| Compound | Symmetry | Theory | Mean atomic volume [Å^3/atom] | experiment |
|---|---|---|---|---|
| Zr2Mn3Ni | R-3m | r²SCAN | 16.0 | - |
| eta-Hf3N2 | R-3m, no. 166 | r²SCAN | 13.8 | - |
| Na7Al3O8 | P-1, no. 2 | r²SCAN | 12.7 | volume = 12.83 Å³/atom (diffraction) |
| V3GaC | Pnma, no. 62 | r²SCAN | 12.2 | - |
| FeCo8 | I4/mmm, no. 139 | r²SCAN | 10.9 | - |
| GeSi7 | R3m | r²SCAN | 20.4 | - |
| Fe4Si | I4/m | r²SCAN | 11.6 | - |
| Y4PuSe5 | Immm | r²SCAN | 24.2 | - |